Simulation summary

We ran MACE-MPA-0 (machine-learned potential) on AgPbBi (C2/m) (remark: doubtful: the cells may differ in a second way, such as a distortion that only some of them made, so their differences needn't come from the stated change; without LO-TO splitting) and found that its highest Γ-point phonon frequency is 93 cm⁻¹.
We ran DFT (LDA) on rock-salt ZrO (Fm-3m) (remark: without LO-TO splitting) and found that its highest Γ-point phonon frequency is 420 cm⁻¹.
When PbCdBr$_2$I$_2$ (C2/m) (strained +3.38% in shear between [010] and [001]) is calculated with PET-OMat-S+D3(BJ) (machine-learned potential) (remark: without LO-TO splitting), the highest Γ-point phonon frequency is 134 cm⁻¹.
We ran DFT-HSE06 on TiRh$_2$ (Cmmm) (remark: without LO-TO splitting) and found that its highest Γ-point phonon frequency is 290 cm⁻¹.
We ran DFT-PBEsol on ordered Hg$_{0.4}$Zn$_{0.6}$S (R3m) (-1% [11$\bar{2}$0] uniaxial strain) (remark: without LO-TO splitting) and found that its highest Γ-point phonon frequency is 336 cm⁻¹.
We ran DFT-r2SCAN on AgGaSeTe (I2$_1$2$_1$2$_1$) (remark: without LO-TO splitting) and found that its highest Γ-point phonon frequency is 226 cm⁻¹.
When SrZn5 (F-43m) is calculated with PET-OMAD-S (machine-learned potential) (remark: without LO-TO splitting), the highest Γ-point phonon frequency is 210 cm⁻¹.
When pyrochlore scandium disilicate (4 GPa) is calculated with rigid-ion Morse (force field) (remark: without LO-TO splitting), the highest Γ-point phonon frequency is 954 cm⁻¹.
We ran PET-OMAD-S (machine-learned potential) on MgZr3N (Pmmm) (-2.4% uniaxial strain along [100]) (remark: without LO-TO splitting) and found that its highest Γ-point phonon frequency is 599 cm⁻¹.
We ran DFT-r2SCAN on MgLaAg2Al (I-4m2) (on the lattice of MgLaCu2Al) (remark: without LO-TO splitting) and found that its highest Γ-point phonon frequency is 325 cm⁻¹.
We ran DFT-r2SCAN on ZnPb4Se2Te3 (I-4m2) (remark: without LO-TO splitting) and found that its highest Γ-point phonon frequency is 161 cm⁻¹.
When TiCoPtGa (I-4m2) (at 8 GPa) is calculated with DFT-PBEsol (remark: without LO-TO splitting), the highest Γ-point phonon frequency is 305 cm⁻¹.
We ran DFT-HSE06 on BaAg2GeSSe3 (P1) (+1% uniaxial strain along [100]) (remark: without LO-TO splitting) and found that its highest Γ-point phonon frequency is 376 cm⁻¹.
When B4N2PAs (P3m1) is calculated with DFT-PBEsol (remark: without LO-TO splitting), the highest Γ-point phonon frequency is 1017 cm⁻¹.
We ran rVV10 on Ag2WS4 (I-42m) (+3% uniaxial strain along [100]) (remark: without LO-TO splitting) and found that its highest Γ-point phonon frequency is 427 cm⁻¹.
Experiment gives In0.8Ga0.2As (alloy, F-43m) a highest zone-centre phonon of 250 cm⁻¹ (far-infrared reflectivity). When In4GaAs5 (Imm2) is calculated with DFT-r2SCAN (remark: without LO-TO splitting), the highest Γ-point phonon frequency is 245 cm⁻¹.
When MgLu3O (Pm-3m) (+3% biaxial strain in the (111) plane) is calculated with DFT-PBEsol (remark: without LO-TO splitting), the highest Γ-point phonon frequency is 339 cm⁻¹.
We ran DFT-HSE06 on V3Cu (Cmmm) (at 20 GPa) (remark: without LO-TO splitting) and found that its highest Γ-point phonon frequency is 310 cm⁻¹.
When GaAl3As3P (R3m) is calculated with DFT-PBEsol (remark: without LO-TO splitting), the highest Γ-point phonon frequency is 399 cm⁻¹.
We ran DFT-PBEsol on Sc2In3GaN6 (C2/m) (remark: without LO-TO splitting) and found that its highest Γ-point phonon frequency is 601 cm⁻¹.
When CaMgSeS (Amm2) is calculated with DFT-HSE06 (remark: without LO-TO splitting), the highest Γ-point phonon frequency is 354 cm⁻¹.
When TiNiSi$_2$ (P4/nmm) is calculated with DFT-PBEsol (remark: without LO-TO splitting), the highest Γ-point phonon frequency is 394 cm⁻¹.
We ran PET-OMat-S (machine-learned potential) on InGa$_2$N$_2$As (P3m1) (remark: without LO-TO splitting) and found that its highest Γ-point phonon frequency is 598 cm⁻¹.
We ran PET-OMat-S (machine-learned potential) on GaZn$_2$Ge (R3m) (remark: without LO-TO splitting) and found that its highest Γ-point phonon frequency is 165 cm⁻¹.